First-principles data

orthorhombic Sn$_2$SiGeO$_8$ in Immm, orthorhombic, neutral O vacancy (next to 1 Ge, 1 Si and 1 Sn), 24-atom host supercell
functional: PBEsol0
remark: doubtful
theoretical largest gap near E$_F$: 3.322 eV

rhombohedral Zn$_2$SnGeO$_6$ in R3, rhombohedral
functional: mBJ
theoretical largest gap near E$_F$: 3.820 eV
theoretical gap between the highest occupied and lowest unoccupied levels: 3.820 eV

trigonal Mo$_4$SSe$_7$ in P3m1, trigonal, neutral Se vacancy (site 6 of 7), 36-atom host supercell
functional: HSE06@PBE
theoretical largest gap near E$_F$: 0.817 eV
theoretical gap between the highest occupied and lowest unoccupied levels: 0.817 eV

tetragonal MgZnO$_2$ in P-4m2, tetragonal, Ag on the Mg site, on 1 of 8 sublattice sites
functional: LDA
theoretical largest gap near E$_F$: 1.124 eV
theoretical gap between the highest occupied and lowest unoccupied levels: 0.079 eV
experimental value: Mg0.5Zn0.5O (alloy): band gap 4.5 eV (film, metastable solid solution)

zinc metagermanate ilmenite
functional: mBJ
theoretical largest gap near E$_F$: 4.117 eV
theoretical gap between the highest occupied and lowest unoccupied levels: 4.117 eV

tetragonal Mg$_2$AlN$_2$I in I-4m2, tetragonal
functional: HSE06
theoretical largest gap near E$_F$: 2.957 eV
theoretical gap between the highest occupied and lowest unoccupied levels: 2.957 eV

CdCl2 in R-3m, Sb substituting for Cd, 8.33% Sb
functional: PBE+D3(BJ)
theoretical largest gap near E$_F$: 2.292 eV
theoretical gap between the highest occupied and lowest unoccupied levels: 0.733 eV
experimental value: undoped CdCl2 (R-3m): band gap 6.4 eV (single crystal, near-normal-incidence reflectance)

NaLiNb2O6 in R3
functional: PBEsol
theoretical largest gap near E$_F$: 3.152 eV
theoretical gap between the highest occupied and lowest unoccupied levels: 3.152 eV

tetragonal Sn$_2$SiGeC$_4$ in P-4m2, tetragonal, neutral Si-on-Ge antisite defect, 32-atom host supercell
functional: PBEsol
theoretical largest gap near E$_F$: 1.158 eV
theoretical gap between the highest occupied and lowest unoccupied levels: 1.158 eV

orthorhombic Y$_2$InN$_3$ in Immm, orthorhombic, neutral Y vacancy, 30-atom host supercell
functional: WC
theoretical largest gap near E$_F$: 1.420 eV
theoretical gap between the highest occupied and lowest unoccupied levels: 0.000 eV

monoclinic InGaAlP$_3$ in Cm, monoclinic
functional: PBE0
theoretical largest gap near E$_F$: 3.219 eV
theoretical gap between the highest occupied and lowest unoccupied levels: 3.219 eV

trigonal SrCdZnAs$_2$ in P3m1, trigonal
functional: HSE06
theoretical largest gap near E$_F$: 1.003 eV
theoretical gap between the highest occupied and lowest unoccupied levels: 1.003 eV